First-principles data

When Zr6PtSb2 in P-62m (biaxially strained by +1.2% in the (11-20) plane) is calculated with PBEsol, the atomic volume is 22 Å³/atom. When Ni2CuSn in P4/mmm is calculated with HSE06, the atomic volume is 13 Å³/atom. As measured, Ni2CuSn (Fm-3m) has a volume of 13.05 Å³/atom (diffraction).